Calculated properties

As measured, BiSeI (Pnma) has a smallest direct gap of 1.39 eV (film, room-temperature photoluminescence peak).
Q: What does G0W0 from HSE06 give for BiSeI [Pnma] (on the r2SCAN+rVV10 structure)?
A: The theoretical minimum direct band gap is 2.48 eV.

Experiment gives MnP4 (monoclinic 8-layer (8L), C2/c) a band gap of 0.28 eV (single crystal, thermal gap, twice the resistivity activation energy, resistivity vs temperature).
Q: What does RPBE give for 2-manganese tetraphosphide?
A: The theoretical minimum direct band gap is 0.53 eV.